PBEsol run on TaMoN (tantalum molybdenum nitride) [P4/nmm], (110) face, 4.3 Å thick film finished: surface energy per unit area = 2.49 J m-2
HSE06 run on intermetallic CoPd(11-20) surface [P-6m2], 5.3 Å thick film finished: total magnetic moment per atom = 1.22 Bohr magnetons per atom
HSE06 run on Cd5 S4 Se1 Te1 Zn1 [Pm] finished: enthalpy of formation = -0.72 eV per atom
rMS-RPBEl run on Al1 As3 In5 Sb3 [Pm], neutral interstitial H, 24-atom cell, chemical potentials of the pure elements (remark: doubtful: it includes the strain energy of another functional's geometry) finished: defect formation energy = 1.28 eV
PBEsol run on CsCuZnSe2 (cesium copper zinc selenide) [Cmme] finished: calculated largest spacing between adjacent energy levels near the Fermi level = 1.875 eV, calculated highest occupied to lowest unoccupied eigenvalue gap = 1.875 eV
LDA run on Co1 Ge1 Li2 S4 [Pc] finished: calculated highest occupied to lowest unoccupied eigenvalue gap = 0.104 eV
PET-OMat-S (machine-learned potential) run on Ca2PtAs2 (calcium platinum arsenide) [C2/m] finished: lowest zone-center optical phonon frequency (negative if imaginary) = 45.85 cm^-1
r2SCAN run on LaY3Si4 [Cm] finished: enthalpy of formation = -0.85 eV per atom
PBEsol run on ordered Ga0.2Al0.8As0.4Sb0.6 [I-4m2], Zn-for-Ga substitution, on 1 of 5 sublattice sites finished: energy of substitution = 0.59 eV
PBEsol run on BaLaAl2Ge2 (barium lanthanum aluminum germanide) [P-3m1] finished: mean density of states in a window of roughly ±0.2 eV centred on E_F = 0.445 states/eV per atom, Voigt–Reuss–Hill shear modulus = 45.66 GPa, Young's modulus (Voigt–Reuss–Hill average) = 109.6 GPa, elastic tensor component C11 = 136.8 GPa, elastic tensor component C12 = 36.96 GPa, elastic tensor component C13 = 32.95 GPa
HSE06 run on TlHgCl3 (thallium mercury chloride) [Pnma], (010) face, 8.6 Å thick film finished: calculated band gap = 3.94 eV; vs measured: bulk TlHgCl3 (Pnma): band gap 2.74 eV (single crystal, 292 K, optical absorption edge)
MACE-MPA-0 (machine-learned potential) run on Mn3NiSe6 (manganese nickel selenide) [R-3] finished: elastic tensor component C44 = 17.57 GPa, max. Γ phonon freq. (computed cell) = 216.8 cm^-1, mixing energy relative to Ni2Se3 and Mn2Se3 in the R-3 structure = -3.046 meV/atom, Voigt-Reuss-Hill Poisson ratio ν_VRH = 0.299, aggregate compressional wave velocity V_P = 3.479 km/s, shear sound speed (polycrystalline) = 1.863 km/s
PBEsol run on UCd2O5 (uranium cadmium oxide) [C2/c], N-for-O substitution (site 2 of 3), on 1 of 20 sublattice sites finished: net spin magnetization integrated over the cell = 1 μ_B, largest atomic spin magnetic moment = 0.545 μ_B
mBJ run on SrPbSn2O6 [Imm2], neutral O vacancy (site 2 of 3), 30-atom cell finished: calculated largest spacing between adjacent energy levels near the Fermi level = 1.637 eV, calculated highest occupied to lowest unoccupied eigenvalue gap = 1.637 eV
r2SCAN run on HfTiNbSi6 (hafnium titanium niobium silicide) [Cm], neutral Si vacancy (next to 1 Nb, 5 Si and 4 Ti), 36-atom cell, chemical potentials of the pure elements finished: defect formation energy = 1.99 eV
HSE06 run on LaRu2Ge2 [I4/mmm], (100) surface, 8.5 Å film finished: mean density of states in a window of roughly ±0.2 eV centred on E_F = 0.654 states/eV per atom
PBEsol run on intermetallic La3In2Ga [P-3m1] finished: mean density of states in a window of roughly ±0.2 eV centred on E_F = 0.607 states/eV per atom, Voigt–Reuss–Hill shear modulus = 23.08 GPa, Young's modulus (Voigt–Reuss–Hill average) = 60.76 GPa, elastic tensor component C11 = 96.36 GPa, elastic tensor component C12 = 39.77 GPa, elastic tensor component C13 = 27.85 GPa
GAM run on RbPdF6 (rubidium palladium fluoride), (11-20) film, about 8 Å thick, orientation given in the ordered crystal's axes, with chlorine in place of the outermost fluorine finished: vacuum work function = 7.14 eV
DSH run on ordered In0.25Ga0.75Te0.25Se0.75 [P3m1], Sb-for-Se substitution (site 2 of 3), on 1 of 12 sublattice sites (remark: doubtful) finished: net spin magnetization integrated over the cell = 0.500 μ_B, largest atomic spin magnetic moment = 0.184 μ_B
HSE06 run on Sc3PdO (scandium palladium oxide) [I4/mcm], (100) face, 9.0 Å thick film finished: vacuum work function = 2.92 eV
LDA run on Al1 Li1 P2 S6 [C2/c], sheet, layer count 2 finished: CBM depth below vacuum = 3.94 eV
vdW-DF3-opt1 run on Ni1 P2 Si1 [P3m1] finished: mean density of states in a window of roughly ±0.4 eV centred on E_F = 0.371 states/eV per atom
PET-OMat-S+D3(BJ) (machine-learned potential) run on ordered InAs0.2Sb0.8 [Imm2] finished: atomic volume = 33.7 Å^3/atom
PBEsol run on Cs2AuBr7 [I4/mmm] finished: enthalpy of formation = -1.03 eV per atom
r2SCAN run on intermetallic Mg6RhBi2(10-10) surface [P-62m], 7.0 Å thick film finished: mean distance to the closest neighbouring atom = 2.806 angstrom, geometric slab thickness excluding atomic radii = 5.027 angstrom, shortest nearest-neighbor distance = 2.616 angstrom
r2SCAN run on Al5 As4 In1 P2 [Pm], Cd-for-In substitution, on 1 of 4 sublattice sites (remark: doubtful: the moment doesn't fit the electron count, so bands are partly filled on this k-mesh) finished: net spin magnetization integrated over the cell = 0.750 μ_B, largest atomic spin magnetic moment = 0.103 μ_B
r2SCAN run on ordered In0.25Ga0.75As0.625Sb0.375 [P3m1], P-for-As substitution (site 3 of 5), on 1 of 15 sublattice sites finished: calculated highest occupied to lowest unoccupied eigenvalue gap = 0.000 eV
optB86b-vdW run on CeNi2Ge2 (cerium nickel germanide) [I4/mmm] finished: total magnetic moment per atom = 0.05 Bohr magnetons per atom
PBEsol run on Ba2 H1 N1 [P-3m1] finished: static dielectric constant ε_0 = 22.6
WC run on TiV4W [F-43m], Nb substituting for W, 1 in 4 finished: mean density of states in a window of roughly ±0.4 eV centred on E_F = 1.426 states/eV per atom
MS-PBEl run on MgHgZnS3 (magnesium mercury zinc sulfide) [P3m1], neutral interstitial Zn, 48-atom cell, chemical potentials of the pure elements (remark: doubtful: it includes the strain energy of another functional's geometry) finished: defect formation energy = 1.39 eV
r2SCAN run on ordered MgS0.5Te0.5(11-20) surface [R3m], 10.6 Å thick film finished: ionization potential = 5.79 eV